* tetragonal Ni2PdMoGe2 (space group #99), uniaxial [001] strain of -1%: r2SCAN lattice constant a 3.622 Å, length of lattice vector c 6.182 Å, mass per unit volume 9.519 g/cm^3, mean nearest-neighbor separation 2.415 Å, shortest Pd–X distance (X in the first shell) 2.464 Å, first-shell Pd bond distance (max.) 3.186 Å
* Al2AsBi (space group I-42d): LDA heat of formation -0.2 eV per atom
* rhombohedral BiTlS2 (space group #166): r2SCAN V/N 27 A^3/atom [measured: volume 26.59 Å³/atom (295 K, diffraction)]
* tetragonal AlIn3P4 (space group #121): r2SCAN min. optical phonon freq. at Γ (imag. as negative) 77.95 cm-1, relative permittivity εr (electronic contribution, averaged over directions) 8.931, polarization-averaged long-wavelength refractive index 2.989
* cubic CuLa2Si (space group #225): PBEsol bulk modulus K 64 GPa
* CaMgHf2O6 (space group Imm2): r²SCAN+D3(BJ)-ATM (remark: doubtful: it includes the strain energy of another functional's geometry) heat of formation -3.5 eV per atom
* trigonal Zn5CdSe6 (space group #156), using the MgZn5Se6 cell parameters: r2SCAN static εr 9
* orthorhombic SrO2 (space group #71): LDA heat of formation -2.3 eV per atom [measured: SrO2 (I4/mmm): formation enthalpy -156.4 kcal/mol (single crystal, 298 K)]